[r²SCAN+D3(BJ)] PtTe2 (platinum ditelluride) in P63/mmc: calculated Eg = 0.00 eV [experiment: PtTe2 (1T monolayer, P-3m1): band gap = 0.51 eV (monolayer, film, scanning tunneling spectroscopy)]
[LC-ωPBE] Zn3SeTe2 in C222: calculated Eg = 5.88 eV
[DFT-HSE06] NdAlSi2 in P-3m1, +1.6% biaxial strain in the (0001) plane: calculated Eg = 0.00 eV
[PBEsol+SOC] CuPt-ordered GaP0.5As0.5, under 0.5 GPa: calculated Eg = 0.93 eV [experiment: GaP0.5As0.5 (alloy, F-43m) at ambient pressure: band gap = 2.05 eV]
[DFT-HSE06] NbRb2O3F in I4mm: calculated Eg = 3.01 eV
[DFT-HSE06] Ga3InN3As in R3m: calculated Eg = 0.00 eV
[r²SCAN+D3(BJ)] C10H10Br4N2Pt in C2/m, on the lattice of C10H10Cl4N2Pt: calculated Eg = 0.96 eV
[DFT-r2SCAN] LiPd2Mn in Fm-3m: calculated Eg = 0.00 eV
[DFT (LDA)] C9H8INO2S in P-1, under 3 GPa: calculated Eg = 2.37 eV
[HSE06+D3] C10H6B2F4N4 in C2/m: calculated Eg = 4.94 eV
[CAM-B3LYP] AuCdF5 in P-1, (001)-plane biaxial strain: -0.75%: calculated Eg = 7.50 eV
[DFT-HSE06] ZrCoO3 in R-3: calculated Eg = 4.13 eV